DFT results

Calculations on a (100)-oriented surface of TaMo₂O₆ (space group P4₂nm) (terminated by 3 O over TaMo₂, from the bulk band edges) with r2SCAN+U yield an ionization potential (IP) of 6.21 eV.
Calculations on a (110)-oriented surface of SrSi₆N₈ (space group Imm2) (terminated by half a layer of Sr over N, from the bulk band edges) with r2SCAN yield an ionization potential (IP) of 4.65 eV.
Calculations on the (010) surface of BiCu3S3 (space group P212121) (ending in CuS over Cu, from the bulk band edges) with r2SCAN yield an ionization potential (IP) of 5.23 eV. In the lab, BiCu3S3 (P212121) shows an ionisation energy of 5.18 eV (cleaned surface, slight bismuth oxide remnant, XPS).
With HSE06, we obtain for a (130)-oriented surface of Ba₂InGaO₅ (space group Imma) (terminated by half a layer of Ga over O, from the bulk band edges) an ionization potential (IP) of 4.92 eV.
Calculations on the (110) surface of Ba4Zr3TiO12 (space group I4mm) (ending in half a plane of O over Ba2ZrTiO2, from the bulk band edges) with HSE06 yield an ionization potential (IP) of 6.74 eV.
With r2SCAN, we obtain for a (10-1)-oriented surface of Bi₃AuO₆ (space group P2/m) (terminated by half a layer of Bi over 2 O, from the bulk band edges) an ionization potential (IP) of 5.33 eV.
Calculations on the (10-12) surface of FePtSbO6 (space group P-31c) (ending in 2 O over 2 O and PtSb, from the bulk band edges) with r2SCAN+U yield an ionization potential (IP) of 7.07 eV.
Calculations on a (001)-oriented surface of C₈H₁₆FeN₄Na₂O₄S₂ (space group P2₁/c) (terminated by 2 H (out of CH₂) over C (out of CH₂), H, H, HN, H, H, CO, C, S, HO, N, C, Na₂Fe, C, N, HO, S, C, CO, H, H, HN, H, H, CH₂, CH₂ and H, from the bulk band edges) with r2SCAN+rVV10 yield an ionization potential (IP) of 5.00 eV.
With r2SCAN+U, we obtain for a (110)-oriented surface of Sr₂AlMoO₆ (space group I4/mmm) (terminated by AlMoO₄ over Sr₂O₂, from the bulk band edges) an ionization potential (IP) of 4.87 eV.
With r2SCAN+rVV10, we obtain for the (0001) surface of W3MoSe8 (space group P-6m2) (ending in Se over Mo, from the bulk band edges) an ionization potential (IP) of 5.09 eV.
Calculations on a (21-30)-oriented surface of octalithium silicate (Li₈SiO₆) (space group P6₃cm) (terminated by LiO (out of Li₂O) over LiO (out of Li₂O), Li (out of Li₂O), Li₃O₃, Li (out of Li₂O) and Li, from the bulk band edges) with r2SCAN yield an ionization potential (IP) of 5.23 eV.
With HSE06, we obtain for a (100)-oriented surface of Ba₂MgAs₂ (space group Cmc2₁) (terminated by Ba₂MgAs₂ over Ba₂MgAs₂, from the bulk band edges) an ionization potential (IP) of 3.73 eV.
Calculations on the (100) surface of MgV4O10·4H2O (space group P-1) (ending in O over H, from the bulk band edges) with HSE06 yield an ionization potential (IP) of 7.58 eV.
With HSE06, we obtain for the (01-1) surface of Gd2Si2O7 (space group P-1) (ending in 3 O over O, from the bulk band edges) an ionization potential (IP) of 8.35 eV.
Calculations on a (11-1)-oriented surface of ordered Hg₀.₅Cd₀.₅O (space group C2/m) (terminated by O over HgCd, from the bulk band edges) with HSE06 yield an ionization potential (IP) of 6.15 eV.
Calculations on the (31-1) surface of Ca2Zr3O8 (space group C2/m) (ending in O over O and ZrO, from the bulk band edges) with r2SCAN yield an ionization potential (IP) of 6.78 eV.
Calculations on the (110) surface of rutile TiO2 (space group P42/mnm) (ending in O over Ti2O2, from the bulk band edges) with HSE06 yield an ionization potential (IP) of 8.31 eV. Experiment gives the (110) surface of TiO2 (P42/mnm) an ionisation energy of 7.67 eV (single crystal, (110) face, UPS work function plus XPS valence-band edge).
Calculations on a (010)-oriented surface of CuCdAlTe₃ (space group Cm) (terminated by CuCdAlTe₃ over CuCdAlTe₃, from the bulk band edges) with r2SCAN+rVV10 yield an ionization potential (IP) of 4.79 eV.
Calculations on a (010)-oriented surface of La₅Mo₂O₁₂ (space group P1) (terminated by 3 O (out of 4 O) over 2 La, from the bulk band edges) with r2SCAN+U yield an ionization potential (IP) of 3.96 eV.
Calculations on the (100) surface of příbramite (CuSbSe2) (space group Pnma) (ending in 2 Se over Sb, from the bulk band edges) with HSE06 yield an ionization potential (IP) of 5.39 eV. In experiments on CuSbSe2 (Pnma), the ionisation energy is 4.88 eV (hydrazine solution-processed film).
With HSE06, we obtain for a (011)-oriented surface of TiSn₃O₈ (space group Immm) (terminated by 2 O over TiSn, from the bulk band edges) an ionization potential (IP) of 8.84 eV.
With HSE06, we obtain for a (0001)-oriented surface of hafnium(IV) selenide (HfSe₂) (space group R-3m) (terminated by Se over Hf, from the bulk band edges) an ionization potential (IP) of 6.05 eV.
With r2SCAN+rVV10, we obtain for a (-111)-oriented surface of AsS₂ (space group P-1) (terminated by AsS over S, from the bulk band edges) an ionization potential (IP) of 5.62 eV.
Calculations on a (110)-oriented surface of barium gadolinium niobate (Ba₂GdNbO₆) (space group I4/m) (terminated by O over GdNbO₂, from the bulk band edges) with r2SCAN yield an ionization potential (IP) of 5.51 eV.
Calculations on a (11-20)-oriented surface of caesium nickel bromide (CsNiBr₃) (space group P6₃/mmc) (terminated by half a layer of CsNiBr over Br, from the bulk band edges) with r2SCAN+U+rVV10 yield an ionization potential (IP) of 5.87 eV.
Calculations on the (11-1) surface of Ag2Ga2Te3Se (space group C2) (ending in Se over AgGa, from the bulk band edges) with HSE06 yield an ionization potential (IP) of 5.53 eV.
Calculations on a (110)-oriented surface of RhSbO₄ (space group I4₁md) (terminated by 2 O over RhSb, from the bulk band edges) with HSE06 yield an ionization potential (IP) of 7.47 eV.
With HSE06, we obtain for a (001)-oriented surface of CaAgVO₄ (space group Pnma) (terminated by half a layer of O over half a layer of O, Ag, V, 2 O, Ca, Ca, 2 O, V, Ag and 2 O, from the bulk band edges) an ionization potential (IP) of 7.33 eV.
Calculations on a (10-11)-oriented surface of NaSr₃SbO₆ (space group R-3c) (terminated by half a layer of NaSr over O, from the bulk band edges) with HSE06 yield an ionization potential (IP) of 5.28 eV.
Calculations on a (01-12)-oriented surface of cobalt orthogermanate (Co₂GeO₄) (space group R-3m) (terminated by Co₂O₄ over Ge, from the bulk band edges) with r2SCAN+U yield an ionization potential (IP) of 5.96 eV.
With HSE06, we obtain for a (110)-oriented surface of indium(II) selenide (InSe) (space group Pnnm) (terminated by Se over Se and In, from the bulk band edges) an ionization potential (IP) of 5.72 eV.
With r2SCAN, we obtain for the (110) surface of Ca2TiO4 (space group Pnma) (ending in 2 O over TiO, from the bulk band edges) an ionization potential (IP) of 7.11 eV.